Calculated properties

Al2PAs (space group P3m1) (ε_biax = +1.5% in the (0001) plane, all other strains zero) was studied in r2SCAN, where its static εr equals 10.1.
Li12Mn4SO11 (space group Amm2) was studied in B3LYP (remark: not the ground state), where its largest atomic spin magnetic moment equals 3.644 Bohr magnetons.
NaGaOS (space group P3m1) was studied in SevenNet-l3i5 (machine-learned potential) (remark: without LO-TO splitting), where its maximum zone-center phonon frequency (no LO-TO splitting) equals 421 cm^-1.
A sheet of Sn2STe (+2% biaxial strain in its plane) was studied in PBE, where its ionization potential equals 4.31 eV.
Within LDA, NiSi3P4 (space group I-42m) (uniaxial strain ∥ [110]: +3%) is found to have a strain energy Es of 7.492 meV atom⁻¹ and a tension-positive uniaxial stress of 4.652 GPa.
W4Nb (space group R-3m) was studied in PET-OMAD-S (machine-learned potential), where its incompressibility equals 265 GPa.
Within PBE0@PBE, CdF2 (space group P42/mnm) ((001) plane strained biaxially by -2.4%) is found to have a theoretical band gap Eg of 5.65 eV. When unstrained CdF2 (Fm-3m) is measured, the band gap is 8.0 eV (approximate).
Within MACE-MPA-0 (machine-learned potential), MnZnC2O6 (space group R-3) is found to have a V/N of 10.4 Å³ per atom.
Within PBEsol, NbMo (space group R-3m) is found to have a V/N of 16.7 Å³ per atom.
Within PBE, W3MoSi8 (space group C2/m) (-1.5% uniaxial strain along [100]) is found to have a density of states N(E) averaged over approximately EF ± 0.4 eV of 0.126 states/eV per atom.
Within PBEsol, SrIrCd4 (space group Pmma) ((001) plane strained biaxially by +1.5%) is found to have a density of states N(E) averaged over approximately EF ± 0.4 eV of 0.444 states/eV per atom, a strain energy Es of 2.443 meV atom⁻¹ and an average in-plane stress (tensile positive) of 1.172 GPa.
Within PBE+D3(BJ), orthorhombic SiSe2 (space group Ibam) is found to have a V/N of 27.0 Å³ per atom. When it is measured, the volume is 28.28 Å³/atom (diffraction).
Au2Ga3AlP6 (space group Cm) was studied in r2SCAN, where its density of states N(E) averaged over approximately EF ± 0.4 eV equals 0.248 states/eV per atom.
IrNiCuAl3 (space group Cmcm) was studied in PBEsol, where its V/N equals 13.0 Å³ per atom.
Within LDA, HfZrTiN3 (space group P-3m1) (P-3m1 atomic arrangement with 33% mixed pairs) is found to have a density of states N(E) averaged over approximately EF ± 0.4 eV of 0.336 states/eV per atom.
YSc2In2N5 (space group R-3m) was studied in RPBE, where its directional harmonic mean hole mass ⟨1/mh*⟩⁻¹ equals 0.429 m0.
In6AlSb7 (space group R3) (-1.2% biaxial strain in the (0001) plane) was studied in PBE, where its relative change in the (0001) interplanar spacing equals 0.707 %.
Within MACE-MPA-0 (machine-learned potential), TiV3O6 (space group R3) ((0001) plane strained biaxially by -0.5%) is found to have a strain energy Es of 0.485 meV atom⁻¹ and an average in-plane stress (tensile positive) of -1.437 GPa.
GaAl4P2Sb3 (space group R3m) ((10-10) plane strained biaxially by -2.25%) was studied in PBEsol, where its V/N equals 24.7 Å³ per atom.
As8Te9 (space group R-3m) was studied in LDA, where its density of states N(E) averaged over approximately EF ± 0.4 eV equals 0.180 states/eV per atom.
NiCdBi8 (space group C222) was studied in LDA, where its density of states N(E) averaged over approximately EF ± 0.2 eV equals 0.550 states/eV per atom.
Within PBEsol, beta-tin Si (uniaxial strain ∥ [110]: +3%) is found to have a density of states N(E) averaged over approximately EF ± 0.2 eV of 0.362 states/eV per atom, a mean Fermi speed of 12.81 10⁵ m/s and a tension-positive uniaxial stress of 4.230 GPa.
clinoenstatite (MgSiO3) (space group P21/c) (+1.6% biaxial strain in the (010) plane) was studied in r2SCAN, where its electron band mass equals 0.43 m0.
Within r2SCAN, Zr3Co3Ge2Si (space group P-6) (remark: doubtful) is found to have a largest atomic spin magnetic moment of 1.136 Bohr magnetons.